Task: estimate the DFT (PBEsol) result for a neutral Cu-on-Hf antisite in HfCuKS3 in #63 (relative to the pure elements, supercell of 36 atoms) (remark: doubtful).
Answer: defect formation energy 6.2 eV

Q: What does r2SCAN+rVV10 give for neutral Xe at an interstitial site in ordered Mg0.5Cd0.5Se0.5Te0.5 in #9 (relative to the pure elements, supercell of 32 atoms) (remark: doubtful: it includes the strain energy of another functional's geometry)?
A: The defect formation energy is 3.1 eV.

Task: estimate the r2SCAN+D3(BJ) result for substitutional C on the N site in Ga5NPAs3 in #44 (on 1 of 5 sublattice sites).
Answer: substitution energy 2.0 eV

Task: estimate the HSE06 hybrid DFT result for a (100) film of Pt2HfScSr (around 9 angstroms thick, outermost platinum swapped out for iridium).
Answer: theoretical band gap 0.0 eV

Task: estimate the DFT (PBEsol) result for Al7P4Sb2As in #1.
Answer: hole mass (harmonic mean over directions) 0.361 m_e, shear modulus (Hill average) 38.90 GPa, Young's modulus (Hill average) 99.15 GPa, highest zone-centre vibration of the computed cell 421.4 cm⁻¹, energy of mixing from Al7P4Sb3 and Al7P4As3 in the R3 structure 4.529 meV/atom and Poisson's ratio (Hill average) 0.274

Task: estimate the r2SCAN meta-GGA result for neutral H at an interstitial site in GaInCaF6 in #149 (cell size N_atoms = 27).
Answer: net spin moment of the cell 1 μB and largest spin moment on one atom 0.099 μB

Task: estimate the SOGGA result for the (110) face of SnZnRhRu in #216 (6.5 Å thick).
Answer: work function 4.7 eV

Task: estimate the r2SCAN+D3(BJ) result for substitutional I on the Se site (next to 3 Nb) in MoNbS2Se2 in #156 (on 1 of 8 sublattice sites).
Answer: lattice constant a 3.325 Å, lattice constant c 12.75 Å, mean distance from the doped site to its 3 nearest neighbours 2.822 Å and change in volume per atom 2.152 %

Task: estimate the PET-OMAD-S (machine-learned potential) result for the (110) face of RuV3 in #225 (10.4 Å thick).
Answer: surface energy 2.9 J/m²

Q: What does HSE06 hybrid DFT give for Fe2BiSb3F16 in Cm?
A: The theoretical band gap is 3.6 eV.

Task: estimate the DFT-LDA result for a neutral native Ti interstitial in NbTiBa2O6 in #225 (cell size N_atoms = 40).
Answer: density of states within about 0.4 eV of the Fermi level 0.249 states/eV per atom

Q: What does PET-MAD-S 1.6 (machine-learned potential) give for B1 ScSe?
A: The volume is 20 Å³ per atom.
In the lab, it shows a volume of 20.09 Å³/atom (diffraction).